| Formula | Space group | Theory | Remark | Result | lab value |
|---|---|---|---|---|---|
| EuTaO4 | C2/c, monoclinic | HSE06 | - | electronic permittivity 4.23; refractive index 2.06; birefringence 0.100; reflectance below the gap 0.120; electronic polarisability 9.45 Å³ per formula unit | - |
| WMo2Se2S4 | P3m1, trigonal | HSE06 | - | electronic permittivity 11.0; refractive index 3.31; birefringence 1.488; reflectance below the gap 0.287; electronic polarisability 32.2 Å³ per formula unit | - |
| LiCu2O2 | Pnma, orthorhombic | r²SCAN and HSE06 | - | electronic permittivity 5.32; ionic permittivity 4.96; refractive index 2.31; birefringence 0.410; reflectance below the gap 0.156; electronic polarisability 7.05 Å³ per formula unit | - |
| Ca2ZnAsN | P21/m, monoclinic | r2SCAN | - | electronic permittivity 7.75; ionic permittivity 8.94; refractive index 2.78; birefringence 0.394; reflectance below the gap 0.222; electronic polarisability 16.2 Å³ per formula unit | - |
| Rb3Mn2Br7 | I4/mmm, tetragonal | HSE06 | - | electronic permittivity 3.14; refractive index 1.77; birefringence 0.030; reflectance below the gap 0.077; electronic polarisability 38.5 Å³ per formula unit | - |
| InCr(BO3)2 | R-3, rhombohedral | HSE06 | - | electronic permittivity 3.66; refractive index 1.91; birefringence 0.115; reflectance below the gap 0.098; electronic polarisability 10.7 Å³ per formula unit | - |
| NaGa(SeO3)2 | Pnma | r2SCAN | has imaginary modes | electronic permittivity 3.34; refractive index 1.83; birefringence 0.102; reflectance below the gap 0.086; electronic polarisability 13.6 Å³ per formula unit; highest polar longitudinal frequency 883 cm-1 | - |
| Na2In2SiS6 | Cc, monoclinic | HSE06 | - | electronic permittivity 4.06; refractive index 2.01; birefringence 0.169; reflectance below the gap 0.113; electronic polarisability 33.5 Å³ per formula unit | - |
| Li3Sr2C6O6N6F | P63/m, hexagonal | HSE06 | - | electronic permittivity 2.96; refractive index 1.72; birefringence 0.250; reflectance below the gap 0.070; electronic polarisability 23.3 Å³ per formula unit | - |
| POF | P21, monoclinic | HSE06 | - | electronic permittivity 2.60; refractive index 1.61; birefringence 0.220; reflectance below the gap 0.055; electronic polarisability 3.78 Å³ per formula unit | - |
| CdZn4Te4Se | Imm2, orthorhombic | HSE06 | - | electronic permittivity 7.09; refractive index 2.66; birefringence 0.015; reflectance below the gap 0.206; electronic polarisability 44.9 Å³ per formula unit | - |
| Ag2MgTiSe4 | I-4, tetragonal | r²SCAN and r²SCAN+rVV10 | - | electronic permittivity 7.42; ionic permittivity 3.17; refractive index 2.72; birefringence 0.091; reflectance below the gap 0.214; electronic polarisability 33.4 Å³ per formula unit | - |
| Mg5Te4S | I-4m2, tetragonal | HSE06 | - | electronic permittivity 4.83; refractive index 2.20; birefringence 0.013; reflectance below the gap 0.140; electronic polarisability 41.3 Å³ per formula unit | - |
| BaCo2(PO4)2 | R-3, rhombohedral | HSE06 | - | electronic permittivity 3.07; refractive index 1.75; birefringence 0.038; reflectance below the gap 0.075; electronic polarisability 15.5 Å³ per formula unit | - |
| two-layer pseudowollastonite (CaSiO3) | - | HSE06 | - | electronic permittivity 2.63; refractive index 1.62; birefringence 0.039; reflectance below the gap 0.056; electronic polarisability 5.54 Å³ per formula unit | refractive index 1.611 (pseudowollastonite, at 589 nm); CaSiO3 (wollastonite, P-1): size of the birefringence 0.014 (at 589 nm, gamma minus alpha) |
| CaGeSiO5 | C2/c, monoclinic | HSE06 | - | electronic permittivity 3.16; refractive index 1.78; birefringence 0.042; reflectance below the gap 0.078; electronic polarisability 8.65 Å³ per formula unit | - |
| CoSb2F12 | P-1, triclinic | r²SCAN+U+rVV10 and HSE06 | - | electronic permittivity 2.19; ionic permittivity 2.41; refractive index 1.48; birefringence 0.005; reflectance below the gap 0.037; electronic polarisability 13.0 Å³ per formula unit | - |
| Bi5Al3Cl12 | R-3c, rhombohedral | HSE06 | - | electronic permittivity 3.97; refractive index 1.99; birefringence 0.112; reflectance below the gap 0.110; electronic polarisability 70.6 Å³ per formula unit | - |
| Ca6SeS5 | C2/m, monoclinic | r2SCAN | - | electronic permittivity 4.68; ionic permittivity 6.28; refractive index 2.16; birefringence 0.001; reflectance below the gap 0.135; electronic polarisability 37.2 Å³ per formula unit | - |
| Cs2Al2O(PO4)2 | P-1 | HSE06 | - | electronic permittivity 2.36; refractive index 1.53; birefringence 0.014; reflectance below the gap 0.045; electronic polarisability 18.6 Å³ per formula unit | - |
| Ti2Ni2GaSb | I-42d, tetragonal | r2SCAN | - | electronic permittivity 21.5; ionic permittivity 7.00; refractive index 4.64; birefringence 0.002; reflectance below the gap 0.416; electronic polarisability 20.1 Å³ per formula unit | - |
| WMoO6 | Amm2, orthorhombic | r2SCAN | - | electronic permittivity 5.11; ionic permittivity 60.5; refractive index 2.26; birefringence 0.429; reflectance below the gap 0.149; electronic polarisability 15.6 Å³ per formula unit | - |
| Ca2Nb2O7 | Cmc21, orthorhombic | HSE06 | - | electronic permittivity 4.10; refractive index 2.03; birefringence 0.080; reflectance below the gap 0.115; electronic polarisability 17.4 Å³ per formula unit | Ca2Nb2O7 (P21): refractive index 1.97 (single crystal, least principal value) |
| Sr7Mn4O15 | P21/c | r²SCAN+U and HSE06 | - | electronic permittivity 4.40; ionic permittivity 13.7; refractive index 2.10; birefringence 0.140; reflectance below the gap 0.126; electronic polarisability 43.2 Å³ per formula unit | - |
| Al4TiO8 | C2/m, monoclinic | r2SCAN | - | electronic permittivity 3.48; ionic permittivity 18.2; refractive index 1.87; birefringence 0.169; reflectance below the gap 0.091; electronic polarisability 14.3 Å³ per formula unit | - |
| WN2 | Fd-3m, cubic | r2SCAN | - | electronic permittivity 8.64; ionic permittivity 15.2; refractive index 2.94; birefringence 0.000; reflectance below the gap 0.242; electronic polarisability 13.2 Å³ per formula unit | - |
| Ga2Se3 | C2/m, monoclinic | r²SCAN and r²SCAN+rVV10 | - | electronic permittivity 6.69; ionic permittivity 3.97; refractive index 2.59; birefringence 0.518; reflectance below the gap 0.196; electronic polarisability 19.6 Å³ per formula unit | Ga2Se3 (F-43m): refractive index 2.7 (Wemple-DiDomenico fit to the index from reflectance below the gap); Ga2Se3 (phase not stated): electronic permittivity 8.9 |
| Sr5Sn2P6 | Pbam, orthorhombic | r²SCAN and r²SCAN+rVV10 | - | electronic permittivity 8.57; ionic permittivity 7.00; refractive index 2.93; birefringence 0.051; reflectance below the gap 0.241; electronic polarisability 59.5 Å³ per formula unit | - |
| La3CoWO6S3 | P63/m, hexagonal | r2SCAN | - | electronic permittivity 6.81; ionic permittivity 16.2; refractive index 2.61; birefringence 0.344; reflectance below the gap 0.199; electronic polarisability 33.3 Å³ per formula unit | - |
| Pb3Mg3(TeO6)(PO4)2 | P321, trigonal | HSE06 | - | electronic permittivity 3.29; refractive index 1.81; birefringence 0.043; reflectance below the gap 0.084; electronic polarisability 33.1 Å³ per formula unit | - |
| K2ZnH4 | Pnma, orthorhombic | r2SCAN | - | electronic permittivity 2.89; ionic permittivity 4.49; refractive index 1.70; birefringence 0.007; reflectance below the gap 0.067; electronic polarisability 10.5 Å³ per formula unit | - |
| hexagonal CsCdCl3 | P63/mmc, hexagonal | HSE06 | - | electronic permittivity 3.02; refractive index 1.74; birefringence 0.015; reflectance below the gap 0.073; electronic polarisability 13.9 Å³ per formula unit | refractive index 1.75 (at 589 nm, along c, grain immersion in white light) |